Q: What does anisotropic Eliashberg theory in PBEsol give for BaLa3Bi4 (Pm-3m, no. 221)?
A: The T_c obtained by solving the anisotropic Eliashberg equations is 0.0 K.

Task: estimate the r2SCAN+rVV10 result for AgCdTeI (R3m, no. 160).
Answer: volumetric mass density 5.68 g/cc, energy relative to the most stable decomposition products 49 meV/atom and cohesion energy 2.49 eV atom⁻¹

Task: estimate the r²SCAN result for Zr3GeO8 (I-42m).
Answer: off-diagonal fraction κ_OD/κ_L at room temperature (BTE, r2SCAN) 11 %, κ_ph anisotropy ratio (max/min, 300 K, r2SCAN-BTE) 1.31, worst-direction phonon thermal conductivity k_ph at room temperature (Boltzmann transport, r2SCAN) 3.72 W m⁻¹ K⁻¹, mean fractional phonon linewidth at room temperature from r²SCAN Boltzmann transport calculations 2.3 %, lattice thermal conductivity along the most conductive direction at room temperature (BTE, r2SCAN) 4.86 W m⁻¹ K⁻¹ and mean free path above which phonons carry half of the heat at room temperature (Boltzmann transport, r²SCAN) 9.9 nm

Task: estimate the r²SCAN result for K2S2O7 (C2, no. 5).
Answer: formation energy from the elements -1.8 eV atom⁻¹
As measured, K2S2O7 (C2/c) has a formation enthalpy of -474.2 kcal/mol.

Task: estimate the r2SCAN+U result for FeO (C2/c, no. 15).
Answer: net spin moment 0.0 μ_B/atom

Q: What does r²SCAN give for UW4C4 (P4/m, no. 83)?
A: The formation energy from the elements is -0.2 eV atom⁻¹.

Q: What does r2SCAN+D4 give for Li2Zr(CN2)3 (R-3c)?
A: The calculated minimum direct band gap is 2.71 eV.

Q: What does r²SCAN give for Na2NiP (Cmcm, no. 63) (remark: the magnetic order is undecided)?
A: The highest magnetic moment on any atom is 0.53 μ_B, the saturation magnetization is 0.12 T, the magnitude of the spin polarization at the Fermi level is 65 % and the E(lowest non-FM order) − E(FM) is 0.9 meV per magnetic atom.

Q: What does r2SCAN+rVV10 give for CsCuCd2Te3 (Ama2, no. 40)?
A: The formation energy from the elements is -0.6 eV atom⁻¹.

Q: What does r2SCAN+rVV10 give for BaAu2GeS4 (I222, no. 23)?
A: The largest principal effective mass of holes is 1.58 m0, the splitting between the top two valence bands at the VBM is 1.30 eV, the minimum energy separation to the next conduction band for states near the CBM is 1.57 eV, the minimum splitting between the top two valence bands near the VBM is 1.19 eV and the largest effective mass of either carrier type along any direction is 1.58 m0.

Task: estimate the r²SCAN result for LiBO2 (I-42d).
Answer: atomic volume 7 Å^3/atom
Experiment gives LiBO2 (P21/c) a volume of 9.26 Å³/atom (diffraction).

Q: What does an optimally tuned hybrid with spin-orbit coupling give for NaCaBiSe3 (Cm)?
A: The calculated bandgap is 1.7 eV.

Task: estimate the r2SCAN+rVV10 result for Sr2Ni5Si3 (Ibam, no. 72).
Answer: net spin moment 0.0 μ_B/atom

Task: estimate the r²SCAN result for Li2Ni12P7 (P-6, no. 174).
Answer: calculated bandgap 0.0 eV

Q: What does r2SCAN+D4 give for 2H-WSe2 (P6_3/mmc, no. 194)?
A: The minimum splitting between the top two valence bands near the VBM is 0.42 eV, the hole effective mass in the lightest direction is 0.80 m0, the largest principal effective mass of holes is 0.94 m0, the splitting between the top two valence bands at the VBM is 1.01 eV and the hole effective mass averaged in the layer plane is 0.80 m0.
As measured, WSe2 (monolayer, P63/mmc) has a hole mass of 0.45 m_e (monolayer, temperature dependence of Shubnikov-de Haas oscillation amplitude).

Q: What does r²SCAN give for MgBeIn2Te5 (P1, no. 1)?
A: The calculated minimum direct band gap is 1.76 eV.